DFT results

At the PBEsol level, TiNiAgAl (space group F-43m) (remark: without LO-TO splitting) shows a highest zone-center phonon frequency of 336 cm⁻¹. According to evGW@r²SCAN, monoclinic In2Ga2Te3Se3 (space group Cm, monoclinic) has a calculated band gap of 1.3 eV. According to r²SCAN, monoclinic MoV2Te4 (space group C2/m, monoclinic) (remark: doubtful: it includes the strain energy of another functional's geometry) has a formation energy of -0.4 eV per atom. According to PBEsol+SOC, trigonal Mn2W7 (space group P-3m1, trigonal) has a calculated band gap of 0.0 eV. At the LDA level, tetragonal phosphorus (space group P4_2/mnm, tetragonal) shows a volume of 16 Å³ per atom. Measurements on P (Cmce) find a volume of 19.03 Å³/atom (293 K, diffraction). According to PET-OMat-S (machine-learned potential), Li4OBr2 (space group I4/mmm) (+2% biaxial strain in the (110) plane) has a volume of 16 Å³ per atom. According to DD-r²SCANH, C6Al2Cl10N2S4 (space group P-1) (+2% uniaxial strain along [001], other dimensions held) has a calculated band gap of 2.6 eV. At the PET-OMat-S (machine-learned potential) level, tetragonal NbV4Rh5 (space group P4/mmm, tetragonal) shows a volume of 14 Å³ per atom.